When stannite-type Cu2CdSnTe4 is calculated with DFT-HSE06, the calculated direct gap Eg^dir is 0.69 eV and the calculated band-gap energy (incl. SOC) is 0.45 eV. We ran DFT-r2SCAN on the (31-1) surface of ScTiNiSi2 (C2/m) (no spin) and found that its surface energy σ is 1.82 J m⁻². When a (0001) slab of Sr4Ru3O12 (R-3, rhombohedral) is calculated with DFT-r2SCAN, the H2 adsorption energy ΔE_ads in the molecular state from r2SCAN is -0.08 eV. When a (100) slab of Ga2Te2S (Cc, monoclinic) is calculated with r²SCAN+rVV10 (remark: may be polar), the surface energy σ is 0.52 J m⁻². We ran DFT-r2SCAN on MnPt2Zn2Al2 (R-3m) and found that its mean atomic volume is 15.3 Å³ per atom. When Zn16Sn8O31Se (Cm, monoclinic) is calculated with r²SCANh, the density is 6.48 g/cm³. When Pt2Sb3Te (P2_1, monoclinic) is calculated with r²SCAN+rVV10, the density is 10.55 g/cm³, the energy relative to the most stable decomposition products is 28 meV/atom, the cohesive energy is 4.33 eV per atom and the total DOS at the Fermi energy is 0.39 per eV per atom. We ran the study of adsorption in HSE06 (starting from r²SCAN's structures) on the (100) surface of Mg3MoN4 (I-43m) (slab: large) and found that its Ead of H using HSE06 is -0.71 eV. When TbFeSi (P4/nmm, tetragonal) is calculated with DFT-PBEsol, the mean atomic volume is 17.2 Å³ per atom. When RbScO2 (I-42d) is calculated with DFT-r2SCAN, the mean atomic volume is 19.0 Å³ per atom. Experimentally, RbScO2 (P63/mmc) has a volume of 14.63 Å³/atom (diffraction). We ran DFT-HSE06 on Gd2MoO6 (C2/c, monoclinic) and found that its calculated direct gap Eg^dir is 3.41 eV and its calculated band-gap energy (incl. SOC) is 3.39 eV. As measured, it has a band gap of 3.28 eV (powder, absorption edge from reflection spectrum). We ran DFT-r2SCAN on the (111) surface of Th2HfTaON5 (Pc) and found that its surface energy σ is 1.58 J m⁻². When Zr8O2N7 (P3m1, trigonal) is calculated with DFT-r2SCAN, the magnetic moment per atom is 0.00 μB/atom. We ran DFT-r2SCAN on La2Pt4In3 (Cmce, orthorhombic) and found that its magnetic moment per atom is 0.00 μB/atom. We ran DFT-r2SCAN on CsAg2Te2 (P4/nmm, tetragonal) (remark: +0.55 eV on another face) and found that its r2SCAN adsorption energy difference (COOH minus HCOO) is 0.07 eV. When Ba4CuAgBi2 (P4/mmm) is calculated with r²SCAN+rVV10, the E_form is -0.69 eV per atom.